Nb3VGa2C2 [#156], (11-20)-oriented surface, 4.6 Å thick layer
functional: r2SCAN+D3(BJ)
calculated band gap: 0.0 eV

Hf2MnIn [#123], (110)-oriented surface, 4.4 Å thick layer
functional: r2SCAN
calculated band gap: 0.0 eV

SmH2 [#225], (111)-oriented surface, 9.4 Å thick layer
functional: r2SCAN
calculated band gap: 0.0 eV

BaPdP [#109], (100)-oriented surface, 10.9 Å thick layer
functional: r2SCAN+SOC
calculated band gap: 0.0 eV

Sr3In4Ge2 [#12], (110)-oriented surface, 4.3 Å thick layer
functional: HSE06
calculated band gap: 0.0 eV

Ca4IrZn [#15], (001)-oriented surface, 8.2 Å thick layer
functional: HSE06
calculated band gap: 0.0 eV

NaCl-type HgTe
functional: LDA
calculated band gap: 0.0 eV
experiment: HgTe (F-43m): band gap 0.0 eV (300 K)

μ-phase Ta7Fe6, (10-11)-oriented surface, 12.5 Å thick layer
functional: PBEsol
calculated band gap: 0.0 eV

Cs2CeI6 [Fm-3m], (111) surface, 20.3 Å film
functional: HSEsol
calculated band gap: 1.9 eV

β-PbO2, (001)-oriented surface, 6.8 Å thick layer
functional: r2SCAN
calculated band gap: 0.4 eV
experiment: bulk PbO2 (β, P42/mnm): optical gap 1.7 eV

Pt2Cu [#194], (0001)-oriented surface, 13.2 Å thick layer
functional: PBEsol+SOC
calculated band gap: 0.0 eV

ordered Sn0.5Ge0.5Se0.625Te0.375 [#6], sheet, 1 layer thick
functional: HSE06
remark: doubtful: the cells may differ in a second way, such as a distortion that only some of them made, so their differences needn't come from the stated change
calculated band gap: 0.8 eV

TiSi3C4 [Cm]
functional: HSEsol
calculated band gap: 2.6 eV

BeHgS2 [#33], (100)-oriented surface, 16.0 Å thick layer
functional: r2SCAN
calculated band gap: 2.1 eV

CaMgYZn, (110) film, ~10 Å thick
functional: vdW-DF3-opt1
calculated band gap: 0.0 eV

TiW3 [Fm-3m]
functional: r2SCAN+SOC
calculated band gap: 0.0 eV

Ba2Au3 [Cmcm]
functional: LDA
calculated band gap: 0.0 eV

ordered V2In0.5Ga0.5C [#187]
functional: HSE06
calculated band gap: 0.0 eV

Mg3Y3Rh2Zn [#189]
functional: PBEsol
calculated band gap: 0.0 eV

LaCo4Si [#65]
functional: PBEsol+DMFT
calculated band gap: 0.0 eV

ordered Sn0.5Ge0.5Te [#63]
functional: mBEEF
calculated band gap: 0.0 eV

Sr3Cr2O8 [#5]
functional: HSE06
calculated band gap: 2.3 eV

YNi2Zn4 [#136], (001)-oriented surface, 6.0 Å thick layer
functional: LDA
calculated band gap: 0.0 eV

ordered In0.8Ga0.2N [#44], (100)-oriented surface, 5.2 Å thick layer
functional: r2SCAN
calculated band gap: 0.7 eV
experiment: In0.8Ga0.2N (alloy, P63mc): band gap 0.98 eV (film, 10 K, photoluminescence)

wolframite-type GaTaO4 [#13]
functional: SOGGA
calculated band gap: 3.5 eV
experiment: band gap 4.61 eV (powder, diffuse reflectance)

TaWN2 [#156], (11-20)-oriented surface, 6.0 Å thick layer
functional: HSE06
remark: doubtful: the cells may differ in a second way, such as a distortion that only some of them made, so their differences needn't come from the stated change
calculated band gap: 0.0 eV

ordered Sc0.75In0.25N [#59], (010)-oriented surface, 11.3 Å thick layer
functional: r2SCAN+D3(BJ)-ATM+SOC
calculated band gap: 1.0 eV

Cu2Al [I41/amd]
functional: HISS
calculated band gap: 0.0 eV

Ir2Rh3 [P21/m]
functional: r2SCAN+SOC
calculated band gap: 0.0 eV

RbBaBr3 [#59], (100)-oriented surface, 12.2 Å thick layer
functional: vdW-DF3-opt2
calculated band gap: 3.7 eV

ScNiSi [#74]
functional: PBEsol
calculated band gap: 0.0 eV

TaW2 [#194]
functional: HSE06
calculated band gap: 0.0 eV